At the r²SCAN level, Sn substituting for Sb in Sc4C2SbP [P-6m2] (1 in 4) shows a lattice constant a of 3.411 Å, a unit-cell parameter c of 13.50 Å, an average of the 12 shortest interatomic distances from the doping site of 3.295 Å and an atomic volume change ΔΩ/Ω_0 of 0.148 %.
At the GGA-PBEsol level, Rh_Pt (4-fold site) in La2CoPt3Ge4 [C222] (1 in 9) shows a lattice constant a of 6.054 Å, a lattice constant b of 6.066 Å, a unit-cell parameter c of 10.05 Å, an average of the 4 shortest interatomic distances from the doping site of 2.438 Å and an atomic volume change ΔΩ/Ω_0 of -0.448 %.
According to r²SCAN, Zn substituting for Al (site 9 of 9) in PtAgCuAl9 [P4mm] (1 in 36) has a lattice constant a of 2.810 Å, a unit-cell parameter c of 23.32 Å, an average of the 12 shortest interatomic distances from the doping site of 2.828 Å and an atomic volume change ΔΩ/Ω_0 of -0.282 %.
According to r²SCAN, Li substituting for Be in K2SrBe2F8 [R-3m] (1 in 8) has a lattice constant a of 5.391 Å, a unit-cell parameter c of 20.57 Å, an average of the 4 shortest interatomic distances from the doping site of 1.769 Å and an atomic volume change ΔΩ/Ω_0 of 1.529 %.
According to r²SCAN, Sb substituting for Pb (8-fold site) in Cs3RbCd2Pb2 [Pm] (1 in 8) has a lattice constant a of 7.260 Å, a lattice constant b of 6.817 Å, a unit-cell parameter c of 7.766 Å, an average of the 2 shortest interatomic distances from the doping site of 2.837 Å and an atomic volume change ΔΩ/Ω_0 of -1.251 %.
According to HSE, Al2AsBi [I-42d] has a lattice constant a of 6.018 Å, a unit-cell parameter c of 11.95 Å, a mass density of 5.188 g cm⁻³, a mean nearest-neighbour distance of 2.545 Å and a shortest nearest-neighbor distance of 2.486 Å.
At the r²SCAN level, Si_In in InPS2Se2 [P1] (1 in 6) shows a lattice constant a of 5.867 Å, a lattice constant b of 5.940 Å, a unit-cell parameter c of 6.096 Å, an average of the 4 shortest interatomic distances from the doping site of 2.226 Å and an atomic volume change ΔΩ/Ω_0 of -0.373 %.
At the r²SCAN level, ScOsGe [P-62m] shows a lattice constant a of 6.969 Å and a unit-cell parameter c of 3.437 Å. Experiment gives it a = 6.928 Å.